HSE06 hybrid DFT predicts that scandium tellurate (Sc₂TeO₆) (P4₂/mnm) has a computed least direct gap of 4.35 eV. HSE06 hybrid DFT predicts that Zn₄Si₁₀O₂₃F₂ (P2₁2₁2) has a computed least direct gap of 5.87 eV. r2SCAN+U predicts that α-Cu3V2O8 (P-1) has a computed least direct gap of 1.83 eV. HSE06+D3 gives ordered Hg₀.₅Zn₀.₅Se (I4̄2d) a computed least direct gap of 1.07 eV, a computed band gap with spin-orbit coupling of 0.95 eV, a density of 7.06 g/cm³ and an energy above competing phases of 5 meV/atom. r2SCAN+rVV10 gives K2AgInP2 (Ibam) a computed least direct gap of 1.01 eV. HSEsol predicts that AuGaS2 (Ibam) has a computed least direct gap of 1.54 eV, a computed band gap with spin-orbit coupling of 1.41 eV, a density of 6.27 g/cm³ and an energy above competing phases of -18 meV/atom. When TlInS2 (monoclinic layered, C2/c) is measured, the smallest direct gap is 2.28 eV (300 K, optical measurements). HSE06 hybrid DFT predicts that thallium indium sulfide (TlInS₂) (R3̄m) has a computed least direct gap of 1.87 eV. HSE06 hybrid DFT gives BiAl₂InSb₂ (P3m1) a computed least direct gap of 0.44 eV.